compound & space group & case & functional & remark & result & expt. \\
\hline
In$_{2}$B$_{2}$PSb$_{3}$ & #115 & - & PET-OMat-S (machine-learned potential) & - & Hill-averaged shear modulus G$_{H}$ 29.42 GPa; aggregate Young's modulus Y (VRH) 76.48 GPa; elastic stiffness c11 98.09 GPa; elastic stiffness c12 35.99 GPa; elastic stiffness c13 51.19 GPa; elastic stiffness c33 102.7 GPa & - \\
GdMn2Si2 & I4/mmm & +0.8% biaxial strain in the (001) plane & optPBE-vdW & - & V/N 16.1 Å^3/atom & - \\
In$_{3}$Al$_{2}$AsSb$_{4}$ & #44 & at the lattice parameters of In$_{3}$Ga$_{2}$AsSb$_{4}$ & DFT (r2SCAN) & - & photon energy at which the absorption coefficient reaches 10 μm⁻¹ 1.722 eV; spectral reflectance at 589 nm 39.70 %; RI at 589 nm 4.122; optical extinction coefficient at a wavelength of 589 nm 1.053; RI at 193 nm 0.866; optical extinction coefficient at a wavelength of 193 nm 2.252 & - \\
C$_{8}$H$_{6}$Te$_{2}$ & #14 & - & TASK & doubtful & conduction-band effective mass 2.78 mₑ & - \\
1T-hafnium(IV) selenide & - & uniaxial [1-100] strain of +4.5% & rev-vdW-DF2 & - & V/N 25.5 Å^3/atom & - \\
Co$_{3}$B (tricobalt boride) & #121 & - & DFT (PBEsol) & - & electronic DOS in a window of about ±0.4 eV centered on the Fermi energy 1.081 states/eV per atom; spin polarization ratio near the Fermi energy -48.36 %; maximum local spin moment 1.302 μ_B & Co3B (Pnma): ordered moment = 1.116 μB (for Co, saturation magnetization) \\
Fr$_{3}$RbCu$_{4}$ & #47 & +0.5% (001) biaxial strain & DFT (r2SCAN) & - & lattice parameter a 4.332 angstrom; b 6.132 angstrom; unit-cell edge length c 12.14 angstrom; density 5.194 g/cm^3; mean nearest-neighbour distance 3.682 angstrom; min. Cu–1NN distance 3.614 angstrom & - \\
Sn$_{4}$SeS$_{3}$ & #8 & Cm atomic arrangement with 50% mixed pairs & r²SCAN+rVV10 & - & V/N 25.0 Å^3/atom & - \\
NpCl$_{3}$ (neptunium(III) chloride) & #176 & - & hybrid DFT (HSE06) & - & V/N 25.7 Å^3/atom & volume = 25.36 Å³/atom (diffraction) \\
FeCo4Ni2 & R3m & -1.5% biaxial strain in the (0001) plane, other dimensions held & DFT (PBEsol) & - & net spin moment 1.40 μB per atom & - \\
TaNbNi$_{4}$ & #164 & - & PET-OMat-S (machine-learned potential) & - & min. optical phonon freq. at Γ (imag. as negative) 74.94 cm-1 & - \\
ilmenite-type lithium metaniobate & #148 & uniaxial [1-100] strain of +1.5% & hybrid DFT (HSE06) & - & calculated E$_{g}$ (direct) 5.557 eV; E(ε) − E(0) 1.044 meV per atom; stress along the uniaxial loading direction (positive for tension) 2.208 GPa & unstrained LiNbO3 (R3c): smallest direct gap = 4.3 eV (single crystal, 298 K, direct transition) \\
Hf$_{2}$ZrO & #9 & - & DFT (PBEsol) & - & electronic DOS in a window of about ±0.2 eV centered on the Fermi energy 0.353 states/eV per atom & - \\
Mg2SnZnSe4 & C2/m & - & MS1 & doubtful: the gap is so narrow that the bands may be crossed or inverted & calculated E$_{g}$ (direct) 1.501 eV & - \\
Hg$_{2}$Sn$_{2}$STe$_{3}$ & #47 & - & PET-OMAD-S (machine-learned potential) & - & Hill-averaged shear modulus G$_{H}$ 20.21 GPa; aggregate Young's modulus Y (VRH) 53.50 GPa; Hill-averaged Poisson ratio 0.324; v$_{L}$ (polycrystal) 3.095 km s⁻¹; S-wave velocity of the polycrystalline material 1.581 km s⁻¹; Debye characteristic temperature from elastic data 175.7 K & - \\
LuI$_{3}$ (lutetium triiodide) & #176 & - & SevenNet-0+D3(BJ) (machine-learned potential) & - & V/N 42.5 Å^3/atom & - \\